Simulation summary

BaSc$_3$Al$_8$ (P3m1, #156) was studied in r²SCAN, where its volume equals 19.8 Å^3/atom.
Ta$_3$Ru (Pm$\bar{3}$n, #223) was studied in vdW-DF-cx, where its volume equals 16.7 Å^3/atom.
ordered Zn$_{0.25}$Cd$_{0.5}$Hg$_{0.25}$S (P$\bar{4}$2m, #111) was studied in PET-OMat-S (machine-learned potential), where its volume equals 24.7 Å^3/atom.
Within optB88-vdW, HfSeTe (P3m1) (at 4.5 GPa) is found to have a volume of 25.8 Å^3/atom.
zinc(II) oxide (ZnO) (R3m, #160) (+1.5% axial strain in the [0001] direction) was studied in PBEsol+D3(BJ), where its volume equals 11.8 Å^3/atom. As measured, unstrained ZnO (P63mc) has a volume of 11.90 Å³/atom (293 K, diffraction).
Within PBEsol, L12 AuPd3 (Pm-3m) is found to have a volume of 15.1 Å^3/atom.
titanium trialuminide (TiAl$_3$) (P6$_3$/mmc, #194) was studied in vdW-DF3-opt2, where its volume equals 15.8 Å^3/atom.
La$_2$Rh$_2$Au (P2/m, #10) was studied in HSE06, where its volume equals 23.2 Å^3/atom.
Within HSE06, Ti$_5$Pt (Cmmm, #65) is found to have a volume of 16.3 Å^3/atom.
Cs$_2$HgSe (Fm$\bar{3}$m, #225) was studied in SevenNet-0 (machine-learned potential), where its volume equals 40.5 Å^3/atom.
barium monoxide (BaO) (P6$_3$/mmc, #194) (at 6 GPa) was studied in rigid-ion Morse (force field), where its volume equals 23.1 Å^3/atom.
TiNbNi$_2$Zn$_2$ (P$\bar{3}$m1, #164) (-2% axial strain in the [1$\bar{1}$00] direction) was studied in PBEsol, where its volume equals 13.0 Å^3/atom.